Computed values

Task: estimate the PBE0@PBE result for Nb1 O4 Y1 (space group No. 13).
Answer: theoretical band gap 6.1 eV
Experimentally, Nb1 O4 Y1 (monoclinic fergusonite, C2/c) has a band gap of 4.55 eV (powder, UV-vis diffuse reflectance).

Q: What does LDA give for Hf3 O8 Sn1 (space group No. 156) ((0001) biaxial strain, ε = +1.5%)?
A: The (0001) out-of-plane strain is -2.093 %.

Task: estimate the PBE result for ordered Ge₀.₂₅Si₀.₇₅ (space group No. 10) (uniaxial [100] strain of +1%).
Answer: largest Si–ligand distance in the first coordination shell 2.455 angstrom and mean ε_trans -0.133 %

Q: What does r²SCAN give for Al2 Fe1 O6 Ru1 (space group No. 12)?
A: The N(E) within ~0.2 eV of E_F is 0.459 states/eV per atom, the degree of spin polarisation around E_F is -1.64 % and the largest local magnetic moment (spin contribution) is 3.576 Bohr magnetons.

Task: estimate the r²SCAN result for B1 In1 N2 (space group No. 38).
Answer: theoretical direct band gap 0.757 eV

Q: What does PBEsol give for a nanosheet of ordered GaSe₀.₇₅S₀.₂₅ (remark: doubtful)?
A: The ionisation energy is 5.9 eV.

Task: estimate the LDA result for GeSi3C3Sn (space group Pm).
Answer: average volume per atom 14 Å³/atom

Task: estimate the PBEsol result for Mo1 Nb1 P3 Ta1 (space group No. 38) (uniaxial [100] strain of -2%).
Answer: average volume per atom 15 Å³/atom

Q: What does HSE06@PBE give for ordered Sn₀.₇₅Ge₀.₂₅O₂ (space group No. 12) (uniaxial [100] strain of -3%)?
A: The theoretical band gap is 2.3 eV.

Task: estimate the r²SCAN result for a nanosheet of Se2 Ta1 (at the lattice parameters of MoSe₂).
Answer: work function Φ 5.4 eV

Q: What does PBE give for Hf2 K1 La1 O6 (space group No. 38)?
A: The hole effective mass m_h* harmonically averaged over directions is 1.401 m₀.

Task: estimate the r²SCAN result for Sc2LuAlO6 (space group P-6m2) (at 16 GPa).
Answer: hole effective mass m_h* harmonically averaged over directions 1.899 m₀

Q: What does PBEsol give for Al2 Li1 Ni1 (space group No. 225) (at the lattice parameters of LiIrAl₂)?
A: The N(E) within ~0.2 eV of E_F is 0.262 states/eV per atom, the average Fermi velocity is 9.149 10⁵ m/s and the largest local magnetic moment (spin contribution) is 0.000 Bohr magnetons.

Task: estimate the PBEsol result for Ag1 Cr1 S2 (space group No. 160) (uniaxial [11̄00] strain of -1.5%).
Answer: magnetic moment per atom 0.8 μB/atom

Task: estimate the r²SCAN result for rock salt NbN.
Answer: bulk modulus B_0 325 GPa
As measured, it has a bulk modulus of 348 GPa.

Q: What does revTPSS give for Ba1 Hf2 O6 Sr1 (space group No. 123) ((001)-plane biaxial strain: +2%, cell clamped out of plane)?
A: The theoretical direct band gap is 3.836 eV.

Q: What does r²SCAN+rVV10 give for Hf1 Pt1 S2 Se2 (space group No. 10)?
A: The theoretical band gap is 0.7 eV.

Q: What does PBE give for In2 Pt1 (space group No. 225) (at the lattice parameters of PtSn₂) (remark: without LO-TO splitting)?
A: The maximum zone-center phonon frequency (no LO-TO splitting) is 120 1/cm.

Task: estimate the MS2 result for Hf1 O4 Si1 (space group No. 65) (remark: doubtful: it includes the strain energy of another functional's geometry).
Answer: formation energy per atom -2.9 eV/atom
Experiment gives Hf1 O4 Si1 (hafnon (zircon structure), I41/amd) a formation enthalpy of -2050.6 kJ/mol (298 K, drop solution calorimetry).

Task: estimate the PBE+U result for Hg3Fe4O6F6 (space group I-42m).
Answer: formation energy per atom -1.3 eV/atom

Task: estimate the PBE+D3(BJ) result for HfTe2 (space group P-3m1) (+2% biaxial strain in the (0001) plane).
Answer: lattice constant a 3.966 angstrom, c lattice constant 6.508 angstrom, ρ_calc 8.123 g/cm³, avg. NN distance r_NN 2.886 angstrom, min. Te–1NN distance 2.886 angstrom and largest Te–ligand distance in the first coordination shell 2.886 angstrom
In the lab, unstrained HfTe2 (octahedral, P-3m1) shows a = 3.949, c = 6.651 Å (metal-rich sample).

Q: What does PBEsol give for Mg3 Se1 Te2 (space group No. 44)?
A: The lowest zone-center optical phonon frequency (negative if imaginary) is 48.98 1/cm, the mean electronic dielectric constant ε_∞ is 5.381 and the isotropically averaged refractive index n(λ → ∞) is 2.320.

Q: What does PBEsol give for Al2AsSb (space group R3m) (+6.75% shear strain between [1-100] and [0001])?
A: The theoretical direct band gap is 0.264 eV.

Task: estimate the PBEsol result for Fe7Sn4 (space group P-6m2) (remark: doubtful: it includes the strain energy of another functional's geometry).
Answer: formation energy per atom 0.1 eV/atom

Task: estimate the PBEsol result for β-Ge₃N₄.
Answer: average volume per atom 12 Å³/atom

Task: estimate the r²SCAN+rVV10 result for Bi1 Li1 Mo1 O6 (space group No. 74).
Answer: formation energy per atom -1.5 eV/atom

Q: What does LDA give for La2CoMnO6 (space group Fm-3m)?
A: The formation energy per atom is -2.8 eV/atom.

Q: What does PBEsol give for Mg3 P8 Si4 Zn1 (space group No. 1)?
A: The average volume per atom is 20 Å³/atom.

Q: What does PBEsol give for Al4 N3 P1 (space group No. 215)?
A: The Vickers hardness (empirical model) is 12.39 GPa, the longitudinal wave velocity of the polycrystalline aggregate is 9.432 km s⁻¹, the speed of sound (shear waves, polycrystal) is 5.251 km s⁻¹ and the Debye temperature (elastic) is 747.7 K.

Task: estimate the PBEsol result for Mo2 Nb1 (space group No. 164) (at the lattice parameters of WMo₂).
Answer: theoretical band gap 0.0 eV

Task: estimate the PBE0 result for ZrO2 (space group C2/m).
Answer: theoretical direct band gap 7.056 eV
Measurements on ZrO2 (monoclinic, P21/c) find a smallest direct gap of 5.3 eV (electron energy loss spectroscopy).

Q: What does SevenNet-0 (machine-learned potential) give for Ni?
A: The bulk modulus B_0 is 225 GPa.
Measurements on Ni (Fm-3m) find a bulk modulus of 177.3 GPa (fcc).